First-principles data

Task: estimate the PET-OMAD-S (machine-learned potential) result for the (010) surface of monoclinic Ga2S3 (Cc) (6.6 Å film).
Answer: surface formation energy 0.41 J/m²

Q: What does SCAN give for the neutral As vacancy (next to 3 Ga and 1 In) in InGaPAs (P3m1) (32 atoms per supercell) (remark: doubtful)?
A: The total magnetic moment per cell is 0.433 μB and the highest spin magnetic moment among all atomic sites is 0.036 μB.

Task: estimate the RPBE result for MnIr<sub>3</sub>Si<sub>4</sub> (R3).
Answer: magnetic moment 0.25 μB/atom

Q: What does r2SCAN give for the InSb(001) surface (Pa-3) (thickness t = 7.9 Å)?
A: The calculated smallest valence-to-conduction band gap at the same k-point is 0.968 eV.
In the lab, bulk InSb (sphalerite, F-43m) shows a band gap of 0.17 eV (300 K, direct).

Q: What does PW91 give for the NiAs-type VP(10-10) surface (thickness t = 5.4 Å)?
A: The near-Fermi-level density of states (DOS, window half-width ≈ 0.2 eV) is 0.962 states/eV per atom.

Task: estimate the GFN1-xTB (tight binding) result for a neutral Si-on-Ge antisite (site 3 of 4) in SiGe (Pm) (32 atoms per supercell).
Answer: calculated energy gap between occupied and unoccupied states 0.100 eV

Task: estimate the AM05 result for BaSrTi<sub>2</sub>O<sub>6</sub> (Fm-3m).
Answer: volume 12.3 Å³/atom

Task: estimate the PBE+D3 result for La<sub>2</sub>AlGaO<sub>6</sub> (C2/m).
Answer: effective mass of electrons 0.66 m_0

Q: What does LAK give for SnGeSiC (Pmn21) (remark: doubtful: it includes the strain energy of another functional's geometry)?
A: The ΔH<sub>mix</sub> relative to Ge<sub>2</sub>SiC (Pmn21) and Sn<sub>2</sub>SiC (Pmn21) is -32.80 meV atom⁻¹.

Q: What does PBEsol give for a Ba-for-Rb substitution in CsRbNiF<sub>6</sub> (F-43m) (1/4 substitution)?
A: The total magnetic moment per cell is 1 μB and the highest spin magnetic moment among all atomic sites is 0.179 μB.

Task: estimate the PBEsol result for the Ga<sub>4</sub>AlAs<sub>5</sub>(100) surface (Imm2) (thickness t = 8.1 Å).
Answer: EA 4.08 eV

Q: What does PBE give for tetragonal SrTiO<sub>3</sub> (remark: doubtful)?
A: The directionally averaged hole effective mass (harmonic mean) is 1.235 m_0.

Task: estimate the PBEsol result for TaNb5O15 (P1).
Answer: volume 12.7 Å³/atom

Task: estimate the PBEsol result for HfTi<sub>2</sub>ZrO<sub>8</sub> (P422).
Answer: heat of formation -3.30 eV/atom

Q: What does PBE give for the neutral Ta vacancy in TaCu (R-3m) (32-atom simulation cell, Cu-rich chemical potentials)?
A: The energy of formation is 2.23 eV.

Task: estimate the PBE result for a Ni-for-Si substitution (next to 3 Cr, 5 Ge and 2 W) in WCrGe<sub>2</sub>Si<sub>2</sub> (Amm2) (1/12 substitution) (remark: doubtful).
Answer: total magnetic moment per cell 1.143 μB

Q: What does PBE+D3(BJ) give for a nanosheet of HgPBr (Cm) (1L nanosheet)?
A: The heat of formation is 0.07 eV/atom.

Task: estimate the PBE result for the neutral Ni vacancy in CoNiAl<sub>2</sub> (P4/mmm) (32-atom simulation cell, with respect to the elemental phases).
Answer: energy of formation 1.11 eV

Task: estimate the LDA result for rock salt CaSe.
Answer: volume 24.4 Å³/atom

Task: estimate the r2SCAN+D3(BJ) result for a sheet of Janus SnSSe (P3m1) (2 layers).
Answer: mean nearest-neighbour distance 2.627 Å, vertical distance between the top and bottom atoms 9.143 Å and mean layer spacing 6.103 Å

Task: estimate the PBEsol result for Al<sub>5</sub>PAs<sub>4</sub> (I-4).
Answer: bulk modulus B 75 GPa

Task: estimate the PBE result for Ti<sub>3</sub>Co<sub>3</sub>SiGe<sub>2</sub> (P-6).
Answer: volume 13.5 Å³/atom

Q: What does LDA give for ZrO<sub>2</sub> (Pca2<sub>1</sub>)?
A: The heat of formation is -3.88 eV/atom.
In the lab, ZrO2 (P21/c) shows a formation enthalpy of -1101 kJ/mol (at 298.15 K).

Q: What does r2SCAN give for CSi<sub>5</sub> (P-6m2)?
A: The unit-cell edge length a is 3.577 Å and the cell parameter along the c axis is 18.08 Å.